Simulation summary

Calculations on Sr2Y2HfCO2N2 (space group I4/mmm) with r2SCAN yield a net magnetization of 0.0 μ_B/atom.

With r2SCAN, we obtain for rock-salt NaF (space group Fm-3m) a volume of 12 Å³ per atom. Experimentally, it has a volume of 12.49 Å³/atom (341 K, diffraction).

Calculations on GaSiO3 (space group P-31m) with HSE06 yield a computed minimum vertical gap between the valence and conduction bands of 5.44 eV.

Calculations on Y2Te3O12 (space group Pbcn) with HSE06 yield a ΔHf of -1.7 eV per atom.

Calculations on ZnAl3 (space group Pm-3m) with r2SCAN yield a net magnetization of 0.0 μ_B/atom.

Calculations on the (001) surface of TiS3 (space group P21/m) with r2SCAN+rVV10 yield an E_surf of 0.2 J m⁻².

Calculations on a (010) slab of Sr2Ca3CdO6 (space group Fddd) with r2SCAN yield an E_surf of 0.7 J m⁻².

Calculations on BaCaO2 (space group Pnma) with r2SCAN0 yield a ΔHf of -2.9 eV per atom.

Calculations on orthorhombic YVO3 with HSE06 yield a calculated density of 5.58 g/cm³.

Calculations on calcio-olivine (Ca2SiO4) with an estimate of Ce³⁺'s light (r2SCAN+U ΔSCF and a learned potential's force constants, scaled to measurement) yield an estimated Ce³⁺ 5d–4f photoluminescence (PL) energy of 2.18 eV.

Calculations on LiMgSn2Ta3WO16 (space group P-421m) with r2SCAN yield a weighted surface energy γ̄ (Wulff shape) of 0.61 J m⁻², a proportion of the equilibrium particle surface occupied by the dominant facet type of 64 %, a flatness of the minimum-surface-energy crystal shape of 3.36, a particle sphericity from the Wulff construction of 0.70 and an E_form (5 nm NP) of -2.558 eV per atom.

Calculations on LaHI2 (space group P63/mmc) with r2SCAN+rVV10 yield a net magnetization of 0.0 μ_B/atom.

Calculations on Y5Si3 (space group I4/mcm) with r2SCAN yield a ΔHf of -0.7 eV per atom.

Calculations on YThGe2 (space group Cmcm) with r2SCAN yield a net magnetization of 0.0 μ_B/atom.

Calculations on zinc-blende BePo with r2SCAN+rVV10 yield a ΔHf of -0.1 eV per atom.

With r2SCAN+rVV10, we obtain for Hf2Ge2SbTe (space group P4/nmm) a calculated density of 9.98 g/cm³, a cohesive energy (E_coh) of 5.13 eV per atom and a Fermi-level density of states of 0.241 per eV per atom.

Calculations on Ba19Se21 (space group P-1) with HISS yield a computed Eg (HISS) of 3.20 eV and a computed excess of the smallest direct bandgap over the fundamental bandgap at the HISS level of 0.00 eV.

With r2SCAN+rVV10, we obtain for V2W2MoO14 (space group Pmmn) a calculated density of 5.21 g/cm³, an E_hull (compound itself excluded from the hull) of 32 meV/atom and a cohesive energy (E_coh) of 6.13 eV per atom.

With PBEsol, we obtain for NaSr6O6(O2) (space group P21/m) a volume of 16 Å³ per atom.

Calculations on anti-Ruddlesden-Popper Ba4Sb2O (space group I4/mmm) with r2SCAN yield a net magnetization of 0.0 μ_B/atom.

With r2SCAN+rVV10, we obtain for a (101) slab of Bi2MgTe4 (space group C2/m) an E_surf of 0.4 J m⁻².

Calculations on a (010) slab of Cd3SnTe5 (space group P1) with r2SCAN+rVV10 yield an E_surf of 0.4 J m⁻².

With r2SCAN, we obtain for the (100) surface of BaSrCu4O4 (space group I-4m2) (remark: may be polar) an E_surf of 0.9 J m⁻².

Calculations on Zr2TaPbC2 (space group P63/mmc) with r2SCAN yield a shear modulus of 93 GPa and an E-modulus of 234 GPa.